First-principles data

triclinic ordered In0.75Ga0.25P (No. 1), Ti_{In} (site 3 of 3), 1-in-12 replacement | HSE06 hybrid DFT (remark: doubtful) | calculated widest gap near the Fermi level: 1.244 eV [observed: In0.75Ga0.25P (P63mc): band gap 1.6 eV (nanostructure, 10 K, photoluminescence assigned to band-to-band emission)]
triclinic YSc2AlN4 (No. 1) | MACE-MPA-0 (machine-learned potential) | volume: 12.0 Å³ per atom
tetragonal GaAl2P3 (No. 119), (100) surface plane, film thickness 5.8 Å | PBE+D3 | electron affinity: 4.93 eV
SnS2, S_{Sn}^{0} in a sheet, supercell of 36 atoms, under tin-rich conditions | PET-OMat-S (machine-learned potential) | defect formation energy: 3.62 eV